Computed values

1. rubidium cobalt oxide (Rb2Co2O5) (Fdd2): r²SCAN+U total magnetic moment per atom 0.00 μB per atom
2. mercury rhenium oxide (Hg3ReO6) (P-1): r²SCAN+rVV10 volumetric mass density 7.87 g/cm^3, cohesion energy 3.74 eV/atom
3. rubidium iron telluride (RbFe2Te3) (Cmcm): PBE volume 32.4 Å³/atom
4. lithium nickel sulfide (Li2Ni3S4) (Fmmm): PBE volume 20.9 Å³/atom
5. copper beryllium boride (Cu3Be7B2) (R3m): PBE total magnetic moment per atom 0.00 μB per atom
6. PON (Cc): HSE06 computed E_gap 6.73 eV
7. mercury oxide (HgO) (Pnma): PBE total magnetic moment per atom 0.00 μB per atom
8. yttrium iron silicide (YFe4Si2) (Pnnm): PBE total magnetic moment per atom 0.00 μB per atom
9. CaSO4 (R3m): r2SCAN total magnetic moment per atom 0.00 μB per atom
10. β-Al2TiO5 (Cmcm): r2SCAN ΔH_f -3.29 eV/atom; vs experiment: formation enthalpy = -2625.5 kJ/mol (298 K)
11. Y3Mg2N4Cl (R-3m): r2SCAN volume 15.4 Å³/atom
12. SrCuTeF (P4/nmm): r²SCAN+rVV10 volume 20.3 Å³/atom
13. CsCl-type CsBr: HSE06 computed E_gap 5.60 eV; vs experiment: band gap = 7.3 eV (CsCl type, mostly low-temperature values)
14. α-AlF3 (R-3c): r2SCAN bulk modulus K 45 GPa; vs experiment: bulk modulus = 53.06 GPa (powder, 295 K, diamond-anvil X-ray diffraction)
15. Li2Ba2BeSi5O14 (P21): HSE06 computed minimum direct band gap 6.48 eV
16. ScNi2 (Fd-3m): PBE rigidity modulus 62 GPa, E-modulus 163 GPa
17. lithium osmium phosphide (LiOs2P2) (I4/mmm): r2SCAN energy relative to competing phases 50 meV/atom, D(E_F) 0.55 per eV per atom
18. lutetium zinc scandium telluride (LuZnScTe4) (C2/m): r²SCAN+rVV10 total magnetic moment per atom 0.00 μB per atom
19. manganese indium chromium oxide (MnIn2CrO7) (C2/m): r²SCAN+U volume 10.6 Å³/atom
20. rubidium copper cobalt oxide (Rb3CuCoO5) (P1): r2SCAN volume 19.9 Å³/atom
21. intermetallic KBaBi (F-43m): vdW-DF-cx volumetric mass density 4.51 g/cm^3
22. AlPO4 (Fddd): r2SCAN computed minimum direct band gap 6.48 eV
23. vanadium cobalt boride (VCoB3) (Cmcm): r2SCAN total magnetic moment per atom 0.00 μB per atom
24. Zr2TiSe2S4 (P-3m1): PET-MAD, harmonic (on a structure that the potential relaxed and DFT didn't) lowest Γ-point optical phonon frequency from a machine-learned potential (negative if imaginary) 16 cm^-1, maximum phonon frequency at Γ from a machine-learned interatomic potential (no NAC) 352 cm^-1, MLIP-predicted frequency of the softest cell-doubling mode (negative for an unstable mode) -41 cm^-1, largest imaginary phonon frequency from a machine-learning potential (given as negative, 0 if none) -41 cm^-1, maximum phonon frequency (machine-learning potential) 352 cm^-1
25. nickel chromium chloride (Ni4CrCl10) (Pnnm): a study of an altermagnet's splitting in HSE06 (with r²SCAN+U+rVV10's k-mesh correction) (remark: from a coarse k-mesh) mean altermagnetic spin-splitting energy calculated with the HSE06 hybrid functional 0.110 eV
26. Cs3Zn2CoF9 (R-3m): r²SCAN+U (remark: the magnetic order is undecided) total magnetic moment per atom 0.20 μB per atom
27. intermetallic FeNi6Ga (P4/mmm): r2SCAN max. atomic moment 3.19 μB, saturation magnetisation μ_0M_s 0.85 T, absolute value of the spin polarization at E_F 50 %, ferromagnetic stabilization energy relative to the lowest competing magnetic order 37 meV per magnetic atom
28. elpasolite Na2LiAlH6: r2SCAN bulk modulus K 37 GPa
29. C3H3PN2 (Cm): r²SCAN+D4 volumetric mass density 1.34 g/cm^3, energy relative to competing phases 506 meV/atom
30. RbW2OF5 (F222): r²SCAN+rVV10 max. atomic moment 0.66 μB, saturation magnetisation μ_0M_s 0.00 T
31. Fr4SnPo2Se (Cmc21): HSE06 computed E_gap 2.27 eV
32. omeiite (OsAs2): PBE bulk modulus K 165 GPa